Calculated properties

| Compound | Symmetry | Theory | Remark | Result | observed |
|---|---|---|---|---|---|
| Mn3 O4 Zn1 | P-43m, No. 215 | r2SCAN+U | - | total magnetic moment per atom 0.0 Bohr magnetons per atom | - |
| Al3 C4 Ta2 | P63/mmc, No. 194 | DFT (PBE) | - | total magnetic moment per atom 0.0 Bohr magnetons per atom | - |
| Cs3FeO4 | Pnma | r2SCAN+U | - | calculated band-gap energy 1.0 eV | - |
| KLiSnTe2 | Pnma | r2SCAN+rVV10 | - | formation energy from the elements -0.8 eV per atom | - |
| Ti2Fe4SnSb | R-3m | r2SCAN meta-GGA | - | highest magnetic moment on any atom 1.96 Bohr magnetons; saturation magnetisation μ_0M_s 0.00 T; absolute spin polarisation at the Fermi level 0.0 % | - |
| KNaMgTe2 | P-1 | DFT (PBE) | - | formation energy from the elements -1.0 eV per atom | - |
| spinel HgCr2O4 | - | r2SCAN meta-GGA | - | calculated density 7.47 g/cc; energy above the convex hull of competing phases 46 meV atom⁻¹; cohesive energy of the solid 4.52 eV per atom | density 7540 kg/m³ (cubic F) |
| perovskite SmCrO3 | - | DFT (PBE) | - | formation energy from the elements -2.7 eV per atom | - |
| Mn4Ni3CuP4 | P-43m | r2SCAN meta-GGA | - | formation energy from the elements -0.4 eV per atom | - |
| Br3 Cr1 Na1 | Pnma, No. 62 | r2SCAN+rVV10 | - | total magnetic moment per atom 0.8 Bohr magnetons per atom | - |
| Br1 I3 Ta1 | C2/m, No. 12 | r2SCAN+rVV10 | - | total magnetic moment per atom 0.0 Bohr magnetons per atom | - |
| Cr1 O4 Rb1 Sn1 | Pm, No. 6 | r2SCAN+U | - | total magnetic moment per atom 0.0 Bohr magnetons per atom | - |
| OsGe4P4 | P1 | HSE06 hybrid DFT | - | calculated lowest direct bandgap 2.13 eV | - |
| Cu2 F1 O4 P1 | C2/c, No. 15 | r2SCAN meta-GGA | - | mean atomic volume 11 A^3/atom | volume 10.70 Å³/atom (diffraction) |
| Au1 Cr1 F6 K2 | P-3m1, No. 164 | r2SCAN+U | the magnetic order is undecided | highest magnetic moment on any atom 2.39 Bohr magnetons; saturation magnetisation μ_0M_s 0.20 T; energy of the lowest non-ferromagnetic order relative to the ferromagnetic state 0.0 meV per magnetic atom | - |
| Cr1 F6 K1 Nb1 | I-4m2, No. 119 | r2SCAN+U | the magnetic order is undecided | highest magnetic moment on any atom 3.14 Bohr magnetons; saturation magnetisation μ_0M_s 0.16 T; energy of the lowest non-ferromagnetic order relative to the ferromagnetic state -22 meV per magnetic atom | - |
| Ca1 O2 | Pna21, No. 33 | DD-r2SCANH | - | calculated band-gap energy 7.7 eV | - |
| I2 O1 Pb2 | Ibam, No. 72 | HSE06 hybrid DFT | - | calculated band-gap energy 2.8 eV | - |
| Au2 Sb3 | R-3m, No. 166 | r2SCAN+rVV10 | - | total magnetic moment per atom 0.0 Bohr magnetons per atom | - |
| Pb1 Sr2 | Fm-3m, No. 225 | r2SCAN with spin-orbit coupling | - | r2SCAN spin splitting at the valence band maximum 0.000 meV; r2SCAN Rashba coefficient αR at the valence band maximum 0.00 eV Å; CB-edge spin splitting Δc from r2SCAN 0.000 meV; αR (CBM, r2SCAN) 0.00 eV Å; valley splitting energy at the top of the valence band with the r2SCAN meta-GGA 0.000 meV | - |
| Pt1 Sc1 Si1 | P-6m2, No. 187 | r2SCAN meta-GGA | - | formation energy from the elements -1.2 eV per atom | - |
| Be2MnO3 | Cmc21 | r2SCAN+U+rVV10 | - | formation energy from the elements -2.6 eV per atom | - |
| Mn1 O3 Pt1 | R-3, No. 148 | r2SCAN with spin-orbit coupling in second variation | - | r2SCAN m_orb at the site with the largest local moment -0.006 Bohr magnetons | - |
| Cl6 Pb2 Sr1 | P-62m, No. 189 | G0W0@r2SCAN (with r2SCAN's spin-orbit coupling added) | - | calculated Eg^dir (G0W0+SOC) 4.54 eV; calculated Eg,dir − Eg (G0W0+SOC) 0.09 eV | - |